Formula  Symmetry  System  observed  Functional  Ionization potential [eV]
SnSi$_4$C$_2$Ge$_3$ (100) surface  Imm2  7.0 Å thin film  -  LDA  4.91
Ca2Ti2SnO8  C2/m  (110) surface, 10.5 Å film  -  TASK  6.29
TiTl$_2$LiCl$_6$ (10$\bar{1}$0) surface  R$\bar{3}$  6.0 Å thin film  -  r²SCAN  4.87
Ba2SrS3  Immm  (100) surface, 11.0 Å film  -  HSEsol+SOC  4.36
CaO$_3$  -  slab cut parallel to the (010) plane, thickness ~9 Å, Se replacing the outermost O atoms  -  r²SCAN  6.13
CdCa$_2$AsSb (100) surface  Cmc2$_1$  4.4 Å thin film  -  HSE06  3.93
NiSiSe (010) surface  Pca2$_1$  11.4 Å thin film  -  r²SCAN  5.39
Ti$_2$N$_2$S (010) surface  Cmc2$_1$  5.9 Å thin film  -  r²SCAN  5.46
Cd$_3$MgSTe$_3$ (11$\bar{2}$0) surface  P3m1  8.9 Å thin film  -  LDA  5.68
B2S2O9  C2  sheet, 3 layers  -  HSE06+D3  10.92
Zr$_2$S$_3$Se  C2/m  atomically thin sheet, 2L  ZrS1.5Se0.5 (alloy, P-3m1): ionisation energy 6.74 eV ((001) face, photoemission threshold)  r2SCAN+rVV10  6.42
RuTlF6  R-3m  (11-20) surface, 11.5 Å film  -  r²SCAN  8.34
GeSiO$_4$ (001) surface  P$\bar{4}$2$_1$m  16.7 Å thin film  -  LDA  6.60
BiCuSr (11$\bar{2}$0) surface  P6$_3$/mmc  6.9 Å thin film  -  r²SCAN  3.81
SnGeSeTe  Cc  (010) surface, 12.6 Å film  -  HISS  5.05
MoSeTe  -  atomically thin sheet  -  r²SCAN  5.20